Calculated properties

| formula | space group | system | method | remark | result | lab value |
|---|---|---|---|---|---|---|
| HfMoN2 | P-6m2, no. 187 | - | r2SCAN | - | cell volume per atom 10.8 A^3/atom | - |
| hexagonal close-packed Al | - | - | PBEsol | - | frequency of the lowest Γ-point optical mode (negative values denote imaginary frequencies) 145.3 cm⁻¹ | - |
| Hf2CoNi3Si4 | C222, no. 21 | - | r2SCAN | - | total magnetic moment per atom 0.14 μB per atom | - |
| wurtzite CdS | - | - | PBEsol | without LO-TO splitting | top zone-centre optical mode 295 cm⁻¹ | CdS (F-43m): highest zone-centre phonon 246 cm⁻¹ (film, 4.1 nm, 100 K, in situ resonant Raman) |
| YSc2In3N6 | Cm, no. 8 | -2.4% biaxial strain in the (001) plane | MACE-MPA-0 (machine-learned potential) | - | cell volume per atom 12.5 A^3/atom | - |
| KLaTi2O6 | Amm2, no. 38 | +1% biaxial strain in the (001) plane, other dimensions held | PBEsol | - | nearest-neighbor distance averaged over all atoms 2.072 Å; minimum first-shell coordination distance d_min of La 2.614 Å; distance from La to its farthest first-shell neighbor 2.859 Å | - |
| Cu2InGaO4 | P-3m1, no. 164 | - | GW (G0W0 from PBE) | - | theoretical VBM–CBM gap 1.63 eV | - |
| TaNbN2 | P-6, no. 174 | -1.5% uniaxial strain along [0001] | PBE | - | a 5.251 Å; lattice parameter c 5.750 Å; ρ 10.95 g/cm3; nearest-neighbor distance averaged over all atoms 2.087 Å; minimum first-shell coordination distance d_min of Ta 2.046 Å; distance from Ta to its farthest first-shell neighbor 2.159 Å | - |
| Cr2S3 | R-3, no. 148 | - | AM05 | - | total magnetic moment per atom 0.00 μB per atom | - |
| InGaNAs | P3m1, no. 156 | - | SCAN | doubtful: it includes the strain energy of another functional's geometry | E_form 0.17 eV atom⁻¹ | - |
| TiSi2C2Sn | P3m1, no. 156 | at 4 GPa | MACE-MPA-0 (machine-learned potential) | - | cell volume per atom 13.6 A^3/atom | - |
| Pb3ZrTi2O9 | Cmmm, no. 65 | - | HSE06 | - | theoretical lowest direct bandgap 3.368 eV | - |